First-principles data

crystal, space group, case, method, remark, result, experimental value
NiInSn, Ima2, -, DFT (PBEsol), -, bulk modulus 102 GPa, -
Mg2Zn2S2SeTe, Pm, -, vdW-DF3-opt1, -, theoretical band gap 1.54 eV, -
Ta2Hf2GeSi, P4mm, -, optB88-vdW, -, density of states within about 0.2 eV of the Fermi level 0.631 states/eV per atom, -
rhombohedral Sb, R-3m, -, HSE06 hybrid DFT, -, volume 31.2 Å³/atom, "volume = 29.96 Å³/atom (4 K, diffraction)"
CsKRb2Li4Te4, I4mm, -, rev-vdW-DF2, -, mean electron effective mass 0.24 m_e, -
Mg3GaC, Pm-3m, -, vdW-DF2, -, formation energy 0.00 eV/atom, -
GaAl4P5, I-4, "(001) plane strained biaxially by +1.6%, remaining dimensions unchanged", GFN1-xTB (tight binding), -, "energy relative to the unstrained cell 4.815 meV/atom; mean in-plane stress, positive in tension 2.227 GPa", -
GaAl7N4As4, R3m, with the lattice vectors of GaAl7N4P4, DFT (PBEsol), -, theoretical band gap 0.00 eV, -
MgHg3S4, P-4m2, -, r2SCAN meta-GGA, -, lowest optical phonon at the zone centre (negative if imaginary) 18.97 cm⁻¹, -
MgY3N, Pm-3m, -, r2SCAN meta-GGA, -, Poisson's ratio (Hill average) 0.225; longitudinal speed of sound in a polycrystal 5.745 km/s; transverse speed of sound in a polycrystal 3.421 km/s; elastic Debye temperature 395.2 K, -
Ni3In, Pm-3m, "uniaxially strained by +2.4% along [001], zero transverse strain", MACE-MPA-0 (machine-learned potential), -, "energy relative to the unstrained cell 4.750 meV/atom; uniaxial stress, positive in tension 4.692 GPa", -
Mg4CdZnO6, P2/m, -, PET-MAD-S 1.6 (machine-learned potential), -, volume 10.0 Å³/atom, -
Ni6SiSb, P4/mmm, -, PET-OMat-S (machine-learned potential), -, volume 11.8 Å³/atom, -
WZnAl2, I-4m2, -, r2SCAN meta-GGA, -, lattice constant a 3.703 Å; lattice constant c 8.457 Å; density 8.684 g/cm³; mean distance to the nearest neighbour 2.618 Å, -
Sr2NbO4, I4/mmm, -, r2SCAN meta-GGA, -, formation energy -3.04 eV/atom, -
LiTe2S, Cm, -, PET-MAD-S 1.6 (machine-learned potential), -, formation energy -0.34 eV/atom, -
Ba2GaNbO6, Fm-3m, -, DFT (PBEsol), -, volume 12.9 Å³/atom, -
Ca4Pt2FeNiN2, I4/mmm, "(001) plane strained biaxially by +1.6%, remaining dimensions unchanged", r²SCAN+rVV10, -, net magnetic moment 0.20 μB/atom, -
H3BOF4, P-1, 1.5 GPa, PET-OMAD-S+D3(BJ) (machine-learned potential), -, lowest optical phonon at the zone centre (negative if imaginary) 76.37 cm⁻¹, -
CsRbNa2Ti2O6, Amm2, "uniaxially strained by +3.6% along [100], zero transverse strain", DFT (PBEsol), without LO-TO splitting, highest zone-center phonon frequency 797 cm-1, -
SrCu2SiS4, I-42m, -, rSCAN, doubtful: it includes the strain energy of another functional's geometry, formation energy -1.04 eV/atom, -
IrPt3, I4/mmm, -, r2SCAN meta-GGA, -, "resistivity times mean free path, ρλ (in the basal plane) 4.582 10⁻¹⁶ Ω m²; resistivity times mean free path, ρλ (along c) 6.101 10⁻¹⁶ Ω m²", -
FrTl2NbS4, I-42m, uniaxial strain ∥ [110]: +1.6%, r2SCAN meta-GGA, without LO-TO splitting, highest zone-center phonon frequency 419 cm-1, -
RbSrMgIn, F-43m, -, r2SCAN meta-GGA, -, "density of states within about 0.2 eV of the Fermi level 0.922 states/eV per atom; mean Fermi velocity 4.376 10⁵ m/s; Drude plasma energy (mean over directions) 3.743 eV; resistivity times mean free path, ρλ (mean over directions) 17.84 10⁻¹⁶ Ω m²", -